compound; space group; case; functional; remark; VBM depth below vacuum [eV]; measured
GaIn₅Se₆; #8; nanosheet, 2 layers thick; HSE06@PBE; doubtful; 5.9; -
ordered In₀.₅Ga₀.₅N(11-20); #156; 6.7 Å thick; HSE06@PBE; -; 6.2; -
NaLiSe; F-43m; (110) surface, 18.4 Å film; PBE; doubtful: the cells may differ in a second way, such as a distortion that only some of them made, so their differences needn't come from the stated change; 4.4; -
GaAl4As5; I-4; (100) surface, 4.5 Å film; HSE06; doubtful: the step to a band edge, which was taken from another method's bands, may not hold here; 5.0; -
CaH4CdO4; P2/m; sheet, 2 layers; HSE06@PBE; -; 5.9; -
RuCoNiCu; I-4m2; (100) surface, 3.6 Å film; PBEsol; -; 4.8; -
BiGaO3; R3c; (11-20) surface, 11.0 Å film; PBEsol+D3; -; 6.4; -
beta-Ge3N4; P63/m; (0001) surface, 4.7 Å film; PBEsol+D3(BJ); -; 6.0; -
GaCuPCl(11-20); #160; 3.9 Å thick; PBE; -; 5.7; -
cubic gallium phosphide(110); -; 3.8 Å thick; HSE06; -; 6.1; ionisation energy 6.01 eV ((110) face)
BiInSe2Te; R3m; sheet, 1 layer; r2SCAN+D4; -; 5.5; -
K2NiF4-type cesium tetrachlorocadmate(100); -; 13.4 Å thick; PW91; -; 6.0; -
PtS2; P-3m1; sheet, 2 layers; PBE+D3(BJ); -; 5.5; -
Sb₂Se₃ (antimony selenide); #62; nanosheet, 1-layer slab; rSCAN; -; 5.4; Sb2Se3 (orthorhombic, Pbnm setting, Pnma): ionisation energy 5.13 eV ((100) face, XPS valence band edge and secondary electron cut-off)
zinc-blende AlAs; F-43m; (110) surface, 14.1 Å film; MS2; -; 5.6; AlAs (F-43m): ionisation energy 6 eV
AlIn₂P₃(010); #9; 7.0 Å thick; r2SCAN+D3(BJ); -; 5.6; -
Si2CGe; P3m1; (11-20) surface, 7.1 Å film; PBE; -; 4.7; -
Sb2SeS2; -; sheet; PBE0@PBE; -; 6.6; -
MgO; F-43m; (110) surface, 6.5 Å film; PBE; -; 5.6; MgO (Fm-3m): ionisation energy 6.7 eV (MIES)
H₂CrO₂; #36; nanosheet, 2 layers thick; r2SCAN+rVV10; not the ground state; 2.7; -
CuInS₂ (copper indium sulfide); #156; (11-20) surface plane, 5.9 Å thick; SCAN; -; 5.2; CuInS2 (I-42d): ionisation energy 5.05 eV
anatase titanium dioxide(100); #141; 7.5 Å thick; HSEsol; -; 8.3; TiO2 (anatase, I41/amd): ionisation energy 7.3 eV (valence band maximum relative to vacuum)
PbBr₂ (lead bromide); -; antimony incorporated on the lead sublattice in a sheet, 6.25% Sb doping; HSE06; -; 4.7; -
ordered Sn₀.₅Si₀.₅O₂(010); #65; 6.4 Å thick; HSE06@PBE; -; 8.8; -
zinc-blende gallium nitride(110); #216; 9.7 Å thick; PW91; -; 5.9; "GaN (P63mc): ionisation energy 7.5 eV (p-type; sum of electron affinity and band gap)"
ordered InSe₀.₇₅S₀.₂₅; #31; nanosheet, 2 layers thick; PBE+D3(BJ); doubtful; 5.8; -
alpha-copper indium diselenide(110); -; 8.3 Å thick; PBEsol; -; 5.1; CuInSe2 (I-42d): ionisation energy 5.65 eV (single crystal, (011) face, photoelectron spectroscopy)
alpha-quartz silica(0001); -; 5.5 Å thick; r2SCAN; -; 8.6; SiO2 (amorphous): ionisation energy 9.4 eV
PbSeO₃ (lead selenite); -; nanosheet; PBEsol; -; 6.0; -
ZnMg₅O₆(100); #12; 6.4 Å thick; PBE; -; 5.1; -
ordered Ga₀.₅Al₀.₅N(11-20); #156; 6.3 Å thick; PBEsol; -; 5.9; -
CdZnS2; R3m; (11-20) surface, 8.0 Å film; HSE06@PBE; -; 6.8; -